TaNb3Bi4 (Pmm2) | GGA-PBE | atomic volume: 23 Å3/atom
TiNbC2 (#166) | GGA-PBE | atomic volume: 11 Å3/atom
Sr6Ru2ZnO12 (C2/m), -2.4% biaxial strain in the (001) plane | GGA-PBEsol | atomic volume: 13 Å3/atom
ordered Ge0.25Si0.75 (#166) | BLYP | atomic volume: 23 Å3/atom
MoAsI (#187) | rev-vdW-DF2 | atomic volume: 22 Å3/atom
CuMn2BiTe4 (#8) | GGA-PBE | atomic volume: 33 Å3/atom
Ti6GaAs (P-6m2) | GGA-PBEsol | atomic volume: 16 Å3/atom
ZrSnS4 (#10), -2% uniaxial strain along [001] | DFT-LDA | atomic volume: 21 Å3/atom
La2Ir2I (#194) | PET-OMat-S (machine-learned potential) | atomic volume: 30 Å3/atom
Ba4Bi3 (#220), +1.5% biaxial strain in the (111) plane | r²SCAN | atomic volume: 44 Å3/atom [lab value: unstrained Ba4Bi3 (I-43d): volume 41.94 Å³/atom (diffraction)]
hexagonal Laves phase TiFe2, -1% biaxial strain in the (11-20) plane | GGA-PBEsol | atomic volume: 12 Å3/atom [lab value: unstrained TiFe2 (P63/mmc): volume 13.00 Å³/atom (diffraction)]
Ba2ZrPbO6 (#123), +0.5% biaxial strain in the (110) plane | PET-OMat-S (machine-learned potential) | atomic volume: 16 Å3/atom
TiNbMoSi6 (#3), +0.75% biaxial strain in the (001) plane | GGA-PBEsol | atomic volume: 14 Å3/atom
InAlO3 (#148) | SevenNet-0 (machine-learned potential) | atomic volume: 11 Å3/atom
ordered W0.75Mo0.25O3 (#8), at 5 GPa | SCAN | atomic volume: 14 Å3/atom
TiTa2NbSi8 (#25) | r²SCAN | atomic volume: 15 Å3/atom